Calculated properties

HISS gives epsilon-indium monoselenide a calculated max. energy gap near E_F of 1.473 eV and a calculated E_LUMO − E_HOMO of 1.473 eV. Experiment gives it a band gap of 1.31 eV (4 K, near-band-edge photoluminescence peak).
optB88-vdW predicts that Ge incorporated on the As sublattice in In3AlP2As2 [Amm2] (site fraction 1/8) has a calculated max. energy gap near E_F of 0.279 eV and a calculated E_LUMO − E_HOMO of 0.000 eV.
r2SCAN meta-GGA gives Sn substituting for V in Sc2VAlO6 [R3] (1 in 4) a calculated max. energy gap near E_F of 2.654 eV and a calculated E_LUMO − E_HOMO of 0.000 eV.
HSEsol predicts that a neutral S vacancy (next to 2 Sn and 1 Ti) in TiSn3S8 [R-3m] (24 atoms per supercell) has a calculated max. energy gap near E_F of 0.611 eV and a calculated E_LUMO − E_HOMO of 0.611 eV.
HSEsol gives La substituting for Ca in CaInAlF6 [P312] (1 in 6) a calculated max. energy gap near E_F of 4.049 eV, a calculated E_LUMO − E_HOMO of 0.845 eV, a net spin magnetization integrated over the cell of 1 μB and a maximum site-projected spin moment of 0.088 μB.
r2SCAN meta-GGA predicts that Sb incorporated on the Bi sublattice (site 1 of 2) in a sheet of SnGeBi4Te8 (12.5% Sb substitution) has a calculated max. energy gap near E_F of 0.871 eV and a calculated E_LUMO − E_HOMO of 0.871 eV.
DD-r2SCANH predicts that BaSr2AlO4F [I4/mcm] has a calculated max. energy gap near E_F of 7.779 eV and a calculated E_LUMO − E_HOMO of 7.779 eV.
r2SCAN+rVV10 gives In incorporated on the Ge sublattice (site 1 of 6) in Ge3Si [R3m] (site fraction 1/24) (remark: doubtful) a calculated max. energy gap near E_F of 0.210 eV.
HSE06+D3(BJ) predicts that Fe incorporated on the Se sublattice in 2H beta-gallium selenide (site fraction 1/16) (remark: doubtful: the moment doesn't fit the electron count, so bands are partly filled on this k-mesh) has a calculated max. energy gap near E_F of 0.554 eV, a calculated E_LUMO − E_HOMO of 0.000 eV, a net spin magnetization integrated over the cell of 3.5 μB and a maximum site-projected spin moment of 3.215 μB. Experimentally, undoped GaSe (P63/mmc) has a band gap of 1.98 eV (295 K, optical absorption).
HSE06 hybrid DFT predicts that P incorporated on the S sublattice (next to 1 Ca and 5 Sr) in Sr3CaS4 [Cmmm] (site fraction 1/16) has a calculated max. energy gap near E_F of 1.514 eV, a calculated E_LUMO − E_HOMO of 1.230 eV and a net spin magnetization integrated over the cell of 1 μB.
HSE06 hybrid DFT predicts that a neutral O vacancy in Ra2FeTaO6 [Fm-3m] (40 atoms per supercell) (remark: not the ground state; doubtful) has a calculated max. energy gap near E_F of 1.243 eV.
DD-r2SCANH predicts that a neutral Se interstitial in HgZnC4N4Se4 [P1] (28-atom cell) has a calculated max. energy gap near E_F of 4.254 eV and a calculated E_LUMO − E_HOMO of 4.254 eV.
HSE06 hybrid DFT gives a neutral Y vacancy (site 1 of 2) in Y2Sc3AlN6 [C2] (48 atoms per supercell) (remark: doubtful: the moment doesn't fit the electron count, so bands are partly filled on this k-mesh) a calculated max. energy gap near E_F of 0.952 eV, a calculated E_LUMO − E_HOMO of 0.000 eV, a net spin magnetization integrated over the cell of 2 μB and a maximum site-projected spin moment of 0.628 μB.
B3PW91 predicts that beta-aluminum titanate [Cmcm] has a calculated max. energy gap near E_F of 5.070 eV and a calculated E_LUMO − E_HOMO of 5.070 eV.
HSE06+D3(BJ) predicts that Te incorporated on the S sublattice in AgAuS [P2_1/m] (site fraction 1/12) has a calculated max. energy gap near E_F of 0.960 eV and a calculated E_LUMO − E_HOMO of 0.960 eV.
HSE06 hybrid DFT gives Bi incorporated on the Mn sublattice in InMnF3 [P-1] (site fraction 1/6) (remark: not the ground state) a calculated max. energy gap near E_F of 0.539 eV and a maximum site-projected spin moment of 4.422 μB.
revM11 gives In substituting for Bi (7-fold site) in BiNbO4 [P-1] (1 in 4) a calculated max. energy gap near E_F of 9.435 eV and a calculated E_LUMO − E_HOMO of 9.435 eV. Measurements on BiNbO4 (P-1) find an optical gap of 3.36 eV (at an unstated temperature, by diffuse reflectance, on a polycrystal).
GGA-PBEsol predicts that a neutral Cu-on-Ga antisite in CuGaSi2O6 [R3] (40-atom cell) has a calculated max. energy gap near E_F of 1.364 eV and a calculated E_LUMO − E_HOMO of 0.000 eV.
TASK gives a neutral Bi-on-Ta antisite in bismuth tantalate (BiTaO4) [Pnc2] (24 atoms per supercell) (remark: doubtful) a calculated max. energy gap near E_F of 2.028 eV. Experiment gives undoped BiTaO4 (P-1) a band gap of 2.77 eV (powder, UV-visible diffuse reflectance).
HSE06 hybrid DFT predicts that Ni incorporated on the vanadium sublattice in scheelite-type scandium vanadate (site fraction 1/4) (remark: doubtful) has a calculated max. energy gap near E_F of 1.232 eV. When undoped ScVO4 (I41/amd) is measured, the optical gap is 3.49 eV (77 K, lowest band of the luminescence excitation spectrum).
HSE06 hybrid DFT predicts that neutral interstitial N in Sc3In2Al3N8 [P2/m] (32 atoms per supercell) (remark: doubtful) has a calculated max. energy gap near E_F of 1.036 eV.
RS-DDH predicts that Ga2SeS [R-3m] has a calculated max. energy gap near E_F of 2.029 eV and a calculated E_LUMO − E_HOMO of 2.029 eV.
AK13 gives vanadium incorporated on the Ag sublattice in chalcopyrite silver aluminum selenide (10% V substitution) a calculated max. energy gap near E_F of 1.037 eV and a calculated E_LUMO − E_HOMO of 0.905 eV. In the lab, undoped AgAlSe2 (I-42d) shows a band gap of 2.7 eV (powder, diffuse reflectance).
HSE06+D3(BJ) gives neutral interstitial Cd in CdHg2S2Se [C2] (24 atoms per supercell) a calculated max. energy gap near E_F of 0.450 eV and a calculated E_LUMO − E_HOMO of 0.450 eV.
PBE0 gives a neutral N vacancy (site 1 of 4) in GaAl2N3 [C2/m] (48 atoms per supercell) a calculated max. energy gap near E_F of 2.486 eV, a calculated E_LUMO − E_HOMO of 1.242 eV, a net spin magnetization integrated over the cell of 1 μB and a maximum site-projected spin moment of 0.124 μB. As measured, GaAl2N3 (alloy, P63mc) has a band gap of 4.87 eV (film, optical transmittance and reflectance).
rev-vdW-DF2 gives Cl incorporated on the I sublattice in RbH2SeI [Pmma] (25% Cl substitution) a calculated max. energy gap near E_F of 3.238 eV and a calculated E_LUMO − E_HOMO of 3.238 eV.
HSE06 hybrid DFT gives H incorporated on the O sublattice (2-fold site) in InSeO3F [P2_1/m] (site fraction 1/12) a calculated max. energy gap near E_F of 1.991 eV, a calculated E_LUMO − E_HOMO of 1.991 eV, a net spin magnetization integrated over the cell of 1 μB and a maximum site-projected spin moment of 0.200 μB.
HSE06 hybrid DFT predicts that Li4Sr3Si2N6 [C2/m] has a calculated max. energy gap near E_F of 3.211 eV and a calculated E_LUMO − E_HOMO of 3.211 eV.
HSE06 hybrid DFT gives Cs2CuAuBr6 [I4/mmm] a calculated max. energy gap near E_F of 2.108 eV and a calculated E_LUMO − E_HOMO of 1.531 eV.
HSE06 hybrid DFT predicts that As incorporated on the N sublattice (site 5 of 8) in InAl7N8 [Pm] (site fraction 1/16) has a calculated max. energy gap near E_F of 2.653 eV and a calculated E_LUMO − E_HOMO of 2.653 eV.
HSE12s gives Cl incorporated on the S sublattice in NaCNS [Pnma] (site fraction 1/8) a calculated max. energy gap near E_F of 2.809 eV, a calculated E_LUMO − E_HOMO of 2.677 eV, a net spin magnetization integrated over the cell of 1 μB and a maximum site-projected spin moment of 0.363 μB.
HSE12 gives Mg2Zn5FeSe4Te4 [Cm] (dopants on nearby sites) a calculated max. energy gap near E_F of 1.950 eV, a calculated E_LUMO − E_HOMO of 1.950 eV, a net spin magnetization integrated over the cell of 8 μB and a maximum site-projected spin moment of 3.634 μB.